{"formula": "LaGaSe2", "sg": "Cm", "xc": "PBE0", "volume [Å³ per atom]": 24.8}
{"formula": "BaSrCa2Zn4Sn4", "sg": "C2/m, #12", "xc": "DFT (r2SCAN)", "formation energy [eV per atom]": -0.60}
{"formula": "In2Bi3Sb", "sg": "P-6m2, #187", "case": "[0001] axis strained uniaxially by -4.5%", "xc": "DFT (LDA)", "remark": "doubtful: the k-mesh, or the interpolation on it, may be too coarse", "volume [Å³ per atom]": 27.6}
{"formula": "Ga2Al2B3P7", "sg": "R3m", "xc": "DFT (r2SCAN)", "formation energy [eV per atom]": -0.31}
{"formula": "SrCaOsH6", "sg": "F-43m, #216", "xc": "DFT (r2SCAN)", "formation energy [eV per atom]": -0.68}
{"formula": "Hf2Si", "sg": "I4/mcm", "case": "+3% uniaxial strain along [100]", "xc": "OFR2", "volume [Å³ per atom]": 18.5}
{"formula": "Ag3PO4", "sg": "P-43n", "case": "+2.25% biaxial strain in the (001) plane", "xc": "DFT (r2SCAN)", "volume [Å³ per atom]": 13.8, "experimental value": "unstrained Ag3PO4 (P-43n): volume 13.68 Å³/atom (diffraction)"}
{"formula": "K2CdTiO4", "sg": "I-4, #82", "case": "sheared by +1.12% between the [001] and [110] axes", "xc": "GW (G₀W₀@r²SCAN)", "computed band gap [eV]": 4.66}
{"formula": "AgRu", "sg": "P4/mmm, #123", "xc": "SevenNet-l3i5 (machine-learned potential)", "formation energy [eV per atom]": 0.67}
{"formula": "Hf3TaS2Te5Se", "sg": "Pm, #6", "case": "(010) biaxial strain, ε = +3%", "xc": "HSE06+D3(BJ)", "volume [Å³ per atom]": 26.3}
{"formula": "NbSe", "sg": "Cmcm", "xc": "MACE-MPA-0 (machine-learned potential)", "elastic constant C44 [GPa]": 128.0, "Poisson's ratio (Hill average)": 0.280, "longitudinal speed of sound in a polycrystal [km/s]": 5.852, "transverse speed of sound in a polycrystal [km/s]": 3.234, "elastic Debye temperature [K]": 412.7}
{"formula": "YHfPt2", "sg": "P4/mmm, #123", "xc": "SCAN+rVV10", "formation energy [eV per atom]": -1.35}
{"formula": "ZrNi3Ge2Si2", "sg": "Pm, #6", "xc": "HSE03+SOC", "density of states within about 0.2 eV of the Fermi level [states/eV per atom]": 0.289}
{"formula": "Mo3W5", "sg": "Im-3m", "xc": "HSE03+SOC", "computed band gap [eV]": 0.00}
{"formula": "Hf5Cd4Al", "sg": "P4/mmm, #123", "case": "(001) biaxial strain, ε = +0.5%", "xc": "r²SCAN+SOC", "density of states within about 0.2 eV of the Fermi level [states/eV per atom]": 0.841}
{"formula": "Y3FeIn", "sg": "Pm-3m, #221", "xc": "PET-OMat-S (machine-learned potential)", "volume [Å³ per atom]": 27.3}
{"formula": "TaZnTl2", "sg": "P4/mmm, #123", "xc": "BEEF-vdW", "lowest optical phonon at the zone centre (negative if imaginary) [cm⁻¹]": 46.70}
{"formula": "CaMgSc8Cd2Zn4", "sg": "P2/m, #10", "xc": "N12", "density of states within about 0.4 eV of the Fermi level [states/eV per atom]": 1.065}
{"formula": "TiW2AlC2", "sg": "P63/mmc, #194", "case": "(0001) biaxial strain, ε = -1.5%", "xc": "SCAN+rVV10", "density of states within about 0.4 eV of the Fermi level [states/eV per atom]": 0.395}
{"formula": "TaAl2", "sg": "Pnma, #62", "xc": "OFR2", "remark": "doubtful: it includes the strain energy of another functional's geometry", "energy relative to the P6422 structure [meV/atom]": -228.8}
{"formula": "Ga2TeSe", "sg": "P-3m1, #164", "case": "at 2 GPa", "xc": "HSE12s", "computed band gap [eV]": 1.05, "experimental value": "GaTe0.5Se0.5 (alloy, monoclinic, C2/m): band gap 1.8 eV (nanostructure, photoluminescence)"}
{"formula": "Pb2MgSTeSe", "sg": "Cm, #8", "xc": "DFT (r2SCAN)", "volume [Å³ per atom]": 27.7}
{"formula": "AgCu3Zn4", "sg": "P4/mmm, #123", "case": "+1.5% [001] uniaxial strain, lateral dimensions fixed", "xc": "DFT (r2SCAN)", "computed band gap [eV]": 0.00}
{"formula": "C6H14P4O4Te2", "sg": "P-1, #2", "case": "biaxially strained by +2.4% in the (001) plane, cell otherwise fixed", "xc": "rVV10", "energy relative to the unstrained cell [meV/atom]": 1.229, "mean in-plane stress, positive in tension [GPa]": 0.489}